Compound & Space group & Case & experiment & Theory & Remark & Result \\
\hline
Heusler YAu$_{2}$In & Fm$\bar{3}$m & - & - & DFT (PBEsol) & - & density of states within about 0.2 eV of the Fermi energy 0.413 states/eV per atom; average Fermi velocity 8.357 10⁵ m/s; shear modulus (VRH average) 26.53 GPa; modulus of elasticity (Hill average) 73.50 GPa; C$_{11}$ 126.0 GPa; C$_{12}$ 96.71 GPa \\
hexagonal zinc selenide (ZnSe) & P6$_{3}$/mmc & - & - & DFT (PBEsol) & doubtful & density of states within about 0.2 eV of the Fermi energy 0.101 states/eV per atom \\
AlB2-type MgB2 & P6/mmm & - & shear modulus = 115.3 GPa (ceramic, resonant ultrasound spectroscopy), Young's modulus = 273.5 GPa (ceramic, resonant ultrasound spectroscopy) & DFT (PBEsol) & - & density of states within about 0.2 eV of the Fermi energy 0.233 states/eV per atom; average Fermi velocity 8.458 10⁵ m/s; shear modulus (VRH average) 125.0 GPa; modulus of elasticity (Hill average) 294.8 GPa; C$_{11}$ 435.6 GPa; C$_{12}$ 56.03 GPa \\
trigonal Hf$_{2}$TaC$_{3}$ (hafnium tantalum carbide) & P$\bar{3}$m1 & - & - & DFT (PBEsol) & - & density of states within about 0.2 eV of the Fermi energy 0.234 states/eV per atom; shear modulus (VRH average) 213.7 GPa; modulus of elasticity (Hill average) 511.4 GPa; C$_{11}$ 557.2 GPa; C$_{12}$ 132.7 GPa; C$_{13}$ 152.8 GPa \\
rhombohedral Sb & R-3m & +2% biaxial strain in the (0001) plane & - & DFT (r2SCAN) & doubtful & density of states within about 0.2 eV of the Fermi energy 0.080 states/eV per atom \\
NbGa3 & I4/mmm & - & - & WC & - & density of states within about 0.2 eV of the Fermi energy 0.161 states/eV per atom; average Fermi velocity 3.478 10⁵ m/s \\
TaNb & Pm-3m & - & - & DFT (r2SCAN) & - & density of states within about 0.2 eV of the Fermi energy 1.409 states/eV per atom; average Fermi velocity 5.561 10⁵ m/s; shear modulus (VRH average) 47.85 GPa; modulus of elasticity (Hill average) 132.4 GPa; C$_{11}$ 265.4 GPa; C$_{12}$ 151.5 GPa \\
MoCu & P4/mmm & - & - & WC & - & density of states within about 0.2 eV of the Fermi energy 0.686 states/eV per atom; average Fermi velocity 5.778 10⁵ m/s; free-carrier plasma energy averaged over all directions 7.632 eV; free-carrier plasma energy in the ab plane 8.742 eV; Drude plasma energy ħω_p along the c axis 4.679 eV; orientationally averaged ρλ figure of merit 5.943 10⁻¹⁶ Ω m² \\
B1 scandium arsenide & - & - & - & PW91 & - & density of states within about 0.2 eV of the Fermi energy 0.134 states/eV per atom \\
face-centered cubic lithium & - & - & - & r2SCAN+rVV10 & - & density of states within about 0.2 eV of the Fermi energy 0.462 states/eV per atom; average Fermi velocity 8.598 10⁵ m/s \\
hexagonal titanium (Ti) & P6/mmm & +0.5% [1$\bar{1}$00] uniaxial strain & - & DFT (PBE) & - & density of states within about 0.2 eV of the Fermi energy 0.935 states/eV per atom; average Fermi velocity 2.274 10⁵ m/s \\
orthorhombic intermetallic Ta$_{2}$CoNi & Pmmm & with the lattice vectors of W$_{2}$CoNi & - & revPBE & - & density of states within about 0.2 eV of the Fermi energy 0.823 states/eV per atom; average Fermi velocity 4.379 10⁵ m/s \\